Simulation summary

## PbMg2O4 (310) surface (Fd-3m)
r2SCAN results
surface energy γ: 1.60 J m⁻²

## W2O7 (I-4)
r2SCAN results
mean atomic volume: 15.0 Å3/atom
experimental value: W2O7 (Fd-3m): volume = 14.77 Å³/atom (diffraction)

## Y3Si4 (Cmcm), (114) surface
r2SCAN+rVV10 results
surface energy γ: 1.26 J m⁻²

## NaCa3RuO6 (R-3c)
r2SCAN results
net spin moment: 0.00 μB/atom

## TiV2W4Tl (I4/mmm)
r2SCAN results
shear modulus: 54 GPa
Young's modulus: 147 GPa

## Mo2SiO4 (Fddd)
r2SCAN+U results
net spin moment: 0.00 μB/atom

## D022 VPt3 (I4/mmm)
r2SCAN results
highest magnetic moment on any atom: 1.37 μ_B
magnetisation μ0M: 0.00 T
magnitude of the spin polarisation of the Fermi-level density of states: 0.00 %
energy of the lowest non-ferromagnetic order relative to the ferromagnetic state: -21 meV per magnetic atom
experimental value: saturation moment per atom = 0.025 μB (4.2 K, high-field magnetization to 150 kOe); VPt3 (phase not stated): ordered moment = 1 μB (for V, 1.7 K, atomically ordered)

## HfTi2N3 (100) surface (Cmcm)
r2SCAN results
electron work function: 2.51 eV